Calculated properties

* rhombohedral Zr3N (R-3c): DFT-LDA (remark: doubtful: it includes the strain energy of another functional's geometry) formation energy -1.14 eV/atom
* rhombohedral Zn2SnGeO6 (R3): GGA-PBE mean electron effective mass 0.18 m_e
* rhombohedral ordered Al0.8Ga0.2N (R3m), (0001)-plane biaxial strain: -1.6%: PET-MAD-S 1.6 (machine-learned potential) volume 10.3 Å³/atom
* cubic CsPbF3 (Pm-3m): PET-OMAD-S (machine-learned potential) volume 22.3 Å³/atom; vs observed: volume 22.12 Å³/atom (diffraction)
* orthorhombic ScCuOS (Pmm2): MACE-MPA-0 (machine-learned potential) bulk modulus 93 GPa
* L10 FeNi (P4/mmm): GGA-PBE density of states within about 0.2 eV of the Fermi level 0.612 states/eV per atom, mean Fermi velocity 4.598 10⁵ m/s, spin polarisation near the Fermi level -33.38 %, largest spin moment on one atom 2.601 μB; vs observed: Fe0.5Ni0.5 (alloy, Fm-3m): ordered moment 2.6 μB (for Fe, neutron diffraction and magnetometry)
* tetragonal LiSc2Ga2 (P4/mbm), (100)-plane biaxial strain: +1.2%: r2SCAN meta-GGA volume 19.5 Å³/atom
* TiTaNbMo3 (Cmm2), +2.25% shear strain between [001] and [010]: DFT-LDA density of states within about 0.2 eV of the Fermi level 0.893 states/eV per atom, energy relative to the unstrained cell 2.533 meV/atom, shear stress 2.289 GPa
* tetragonal Fe2CoPd5 (P4/mmm): r²SCAN+rVV10 computed band gap 0.00 eV
* ZrSnS4, 2D slab: optB88-vdW ionization energy 6.80 eV
* trigonal BeCdO2 (P3m1), in the BeZnO2 lattice: GGA-PBE mean distance to the nearest neighbour 1.733 Å, mean distance from the Cd site to its 4 nearest neighbours 2.053 Å
* GaN (gallium mononitride): r²SCAN+D3(BJ) computed band gap 2.26 eV; vs observed: band gap 3.4 eV (hexagonal)